Within PBE, neutral As_Ga (site 3 of 5) in In2Ga5As7 in P1 (28 atoms/cell) is found to have a mean outward shift of the defect site's first shell of neighbours of 0.106 Å and a largest shift of a host atom of 0.132 Å.
Ge substituting for Ga (site 2 of 3) in Ga3Al3N5P in P3m1 (1 in 9) was studied in PBE, where its density of states within about 0.4 eV of the Fermi level equals 0.118 states/eV per atom.
Neutral V_N in Ti2CN in R-3m (28-atom supercell, elemental reference states) was studied in vdW-DF2 (remark: doubtful: it includes the strain energy of another functional's geometry), where its defect formation energy equals 2.85 eV.
the (100) SnMgO2 surface in P4/nmm (6.2 Å thick layer) was studied in PBE+D3 (remark: doubtful: it includes the strain energy of another functional's geometry), where its surface energy equals 0.95 J/m².
Within PET-OMAD-S (machine-learned potential), RhCuAl4 in I422 is found to have an elastic constant C44 of 22.97 GPa and a Poisson's ratio (Hill average) of 0.431.
Within PBE+D3(BJ), the (001) Mg2ZnO3 surface in Immm (18.1 Å thick layer) (remark: doubtful: it includes the strain energy of another functional's geometry) is found to have a surface energy of 2.48 J/m².
Within PET-MAD-S 1.6 (machine-learned potential), the (100) ZrTiGe2Si2 surface in C2 (6.6 Å thick layer) is found to have a surface energy of 1.49 J/m².
CdZnSe2 in P3m1 was studied in HSE06@PBE, where its theoretical band gap equals 1.45 eV. In experiments on CdZnSe2 (alloy, F-43m), the band gap is 2.1 eV (experimental value quoted from Adachi's 2009 compilation).
SnPbGe2Se4 in Pm was studied in rVV10, where its energy of formation equals -0.37 eV per atom.
SbTe in P-3m1 was studied in PBEsol, where its lattice constant a equals 4.296 Å, its lattice constant c equals 23.34 Å, its density equals 6.661 g/cm³, its mean distance to the nearest neighbour equals 3.018 Å and its shortest distance between two atoms equals 2.929 Å. Experiment gives it a = 4.26, c = 23.9 Å (BiSe type).
Within HSE06@PBE, the (111) vacancy-ordered double perovskite Cs2SnCl6 surface (17.9 Å thick layer) is found to have an electron affinity of 3.65 eV.
Neutral V_O (3-fold site) in HfZr2TiO8 in I-4 (24-atom supercell, elemental reference states) was studied in PBE (remark: doubtful: it includes the strain energy of another functional's geometry), where its defect formation energy equals 5.53 eV.
Neutral O_i in Zn3InAlO6 in R3m (33 atoms/cell) was studied in PBEsol, where its largest shift of a host atom equals 0.693 Å.
Within r2SCAN, K2WCl6 in Fm-3m is found to have a density of states within about 0.4 eV of the Fermi level of 0.803 states/eV per atom and a highest zone-centre vibration of the computed cell of 359.8 cm⁻¹.
Within rSCAN, Ta4Fe4Bi3Sb in P-43m is found to have a hole mass (harmonic mean over directions) of 0.925 m_e and an energy of mixing from TaFeSb and TaFeBi in the F-43m structure of 4.127 meV/atom.
Within PET-OMat-S (machine-learned potential), ZnIn2Te2Se2 in Fmm2 is found to have an energy of formation of -0.49 eV per atom.